Calculations on Ag2Ga2SeSTe2 [C2] (-0.5% biaxial strain in the (001) plane) with WC yield a calculated band gap Eg of 0.41 eV.
With OFR2, we obtain for BaPtSn3 [I4mm] (on the lattice of BaPtGe3) a calculated band gap Eg of 0.00 eV.
Calculations on NaGeP [No. 186] with HSE06 hybrid DFT yield a calculated band gap Eg of 1.20 eV.
With HSE06 hybrid DFT, we obtain for GeSi3C3Sn [No. 38] a calculated band gap Eg of 0.00 eV.
With optB86b-vdW, we obtain for V2Au [No. 12] (-1.6% uniaxial strain along [001]) a calculated band gap Eg of 0.00 eV.
With HSE06 hybrid DFT, we obtain for Au2HgSiS3Te [No. 8] a calculated band gap Eg of 1.03 eV.
With GGA-PBEsol, we obtain for Mg2Cd3Se5 [No. 119] a calculated band gap Eg of 1.20 eV.
With HSE06 hybrid DFT, we obtain for TiMnNiAl [No. 216] (remark: doubtful) a calculated band gap Eg of 0.50 eV.
With revM11, we obtain for YSc2AlN4 [No. 166] (at 6 GPa) a calculated band gap Eg of 6.72 eV.
Calculations on ScAlTa2O8 [Cmmm] with evGW@r²SCAN yield a calculated band gap Eg of 4.87 eV.
With HSE06 hybrid DFT, we obtain for In4P3Sb [No. 25] a calculated band gap Eg of 0.56 eV.
Calculations on Rb3TaSeTe3 [No. 160] with HSE06 hybrid DFT yield a calculated band gap Eg of 2.18 eV.
With HSE06 hybrid DFT, we obtain for NbW4Mo [No. 12] (at 2 GPa) a calculated band gap Eg of 0.00 eV.
With HISS, we obtain for TaW [No. 25] a calculated band gap Eg of 0.00 eV.
With BLYP, we obtain for LaRhSi [No. 129] a calculated band gap Eg of 0.00 eV. In the lab, LaRhSi (cubic, P213) shows a band gap of 0 eV (a metal, no gap).
With DFT-LDA, we obtain for r-boron nitride [No. 160] (-1.5% biaxial strain in the (0001) plane) a calculated band gap Eg of 4.04 eV. In experiments on unstrained BN (3-layer polytype, R3m), the optical gap is 5.95 eV (8 K, micro-photoluminescence).